Calculated properties

1. Ag2CdSnSTe3 (space group #8): r2SCAN lowest zone-centre optic mode frequency (negative when imaginary) 28.46 cm⁻¹
2. zinc-blende SiGe (space group F-43m), at 1.5 GPa: PBEsol G_VRH 58.21 GPa, Young's modulus (Voigt–Reuss–Hill average) 143.0 GPa, elastic stiffness coefficient c11 145.1 GPa, elastic stiffness coefficient c12 58.96 GPa, elastic stiffness coefficient c44 71.23 GPa
3. SrMgSe4 (space group #23): PBEsol (remark: without LO-TO splitting) highest-frequency Γ mode without LO–TO splitting 244 cm⁻¹
4. SrMgPdSnGe (space group #20): PET-OMat-S (machine-learned potential) compression modulus 55 GPa
5. TiPd2 (space group #139), -2% axial strain in the [001] direction: LDA+SOC theoretical bandgap 0.0 eV
6. Cu2PdZn3 (space group P4/mmm): optPBE-vdW volume per atom 14 Å³/atom
7. MgScCuTe3 (space group #11): r²SCAN+rVV10 volume per atom 25 Å³/atom
8. HfZrTi8Mn2 (space group #2): PBEsol compression modulus 130 GPa
9. Ba2Ca6Zn3Ag (space group #107): r²SCAN+SOC N(E) within ~0.4 eV of EF 0.823 states/eV per atom
10. Nb3Ru (space group #225): LDA (remark: doubtful: differences from other cells or methods may come from unequal k-meshes, smearings or other settings) lowest zone-centre optic mode frequency (negative when imaginary) 201.0 cm⁻¹
11. SnO2 (stannic oxide) (space group #61): HSE06 lattice parameter along the a axis 5.070 Å, b lattice parameter 9.983 Å, cell parameter along the c axis 5.144 Å, density ρ 7.690 g cm⁻³, average nearest-neighbor distance 2.066 Å, shortest bond length from O to its first coordination sphere 2.032 Å [experiment: SnO2 (cassiterite, P42/mnm): density 7 g/cm³ (synthetic)]
12. LiBaAlSb2 (space group I-4m2): PBEsol on HSE06 bands + SOC directionally averaged electron mobility at 300 K 89.59 cm²/(V s), μe,ab (300 K) 121.8 cm²/(V s), electron mobility μe in the c direction at 300 K 25.19 cm²/(V s), p-type carrier mobility at 300 K (orientational average) 109.8 cm²/(V s), μh in the basal plane at 300 K 63.06 cm²/(V s), out-of-plane (c-axis) hole mobility at 300 K 203.4 cm²/(V s)
13. MgPd5As (space group #123): HSE06 N(E) within ~0.2 eV of EF 0.210 states/eV per atom, G_VRH 59.49 GPa, Young's modulus (Voigt–Reuss–Hill average) 157.1 GPa, elastic stiffness coefficient c11 206.4 GPa, elastic stiffness coefficient c12 123.3 GPa, elastic stiffness coefficient c13 111.3 GPa
14. Sc3IrIn2Al3 (space group #189): rSCAN N(E) within ~0.2 eV of EF 0.362 states/eV per atom
15. K2AuBr4 (space group P4/mmm): PBEsol G_VRH 6.66 GPa, Young's modulus (Voigt–Reuss–Hill average) 17.00 GPa, elastic stiffness coefficient c11 25.42 GPa, elastic stiffness coefficient c12 9.80 GPa, elastic stiffness coefficient c13 6.14 GPa, elastic stiffness coefficient c33 20.23 GPa
16. Ti3ZnC2 MAX phase: PET-MAD-S 1.6 (machine-learned potential) compression modulus 147 GPa
17. VMo5Ni2 (space group P-4m2): PBEsol polycrystalline P-wave velocity 6.491 km/s, transverse acoustic velocity vT in polycrystalline form 3.402 km/s, Debye temperature from elastic constants 472.3 K
18. Sr4Sb2O (space group #107): r2SCAN electron effective mass m* 0.24 m0
19. NbGa3 (space group I4/mmm), +1.6% uniaxial strain along [001], other dimensions held: LDA theoretical bandgap 0.0 eV
20. Hf2PtS5Se (space group #156): PET-MAD-S 1.6+D3(BJ) (machine-learned potential) volume per atom 21 Å³/atom
21. Ba2SrRuO6 (space group I4/m): SOGGA11 (remark: not the ground state) N(E) within ~0.2 eV of EF 0.586 states/eV per atom, spin polarization P close to the Fermi level 96.31 %, maximum local spin moment 1.253 Bohr magnetons
22. Ag2ZnSiO4 (space group #7), -0.5% axial strain in the [001] direction: r²SCAN+D3(BJ)-ATM volume per atom 13 Å³/atom [experiment: unstrained Ag2ZnSiO4 (Pc): volume 12.98 Å³/atom (diffraction)]
23. MgY2F8 (space group C2/m), +3% uniaxial strain along [010]: LDA volume per atom 13 Å³/atom
24. Cs2ThAu2Se4 (space group #12): PBEsol lowest zone-centre optic mode frequency (negative when imaginary) 25.46 cm⁻¹
25. Ru4NiRh3P4 (space group #215): PBEsol volume per atom 14 Å³/atom
26. PtNO2F6 (space group #65): r²SCAN+D3(BJ) N(E) within ~0.2 eV of EF 0.540 states/eV per atom, spin polarization P close to the Fermi level -93.69 %, maximum local spin moment 0.424 Bohr magnetons
27. CaMg2Ag4 (space group #139): r²SCAN+rVV10 (remark: doubtful) N(E) within ~0.2 eV of EF 0.337 states/eV per atom
28. HfZrAl (space group #194): r2SCAN N(E) within ~0.2 eV of EF 0.838 states/eV per atom, ħω_p (directional average) 4.011 eV, intraband plasma energy for polarisation parallel to the basal plane 3.521 eV, intraband plasma energy for polarisation parallel to the c axis 4.844 eV, ρ0λ averaged over transport directions 12.00 10⁻¹⁶ Ω m², product of resistivity and electron mean free path in the ab plane 14.76 10⁻¹⁶ Ω m²
29. Ta3Pd (space group Pm-3n): HSE06 N(E) within ~0.2 eV of EF 0.772 states/eV per atom
30. PtCu2Al (space group #119): PBEsol volume per atom 13 Å³/atom
31. Na2GaAlO4 (space group I-4): PET-MAD-S 1.6 (machine-learned potential) volume per atom 12 Å³/atom
32. HfTi3CN (space group #38): SOGGA N(E) within ~0.2 eV of EF 0.548 states/eV per atom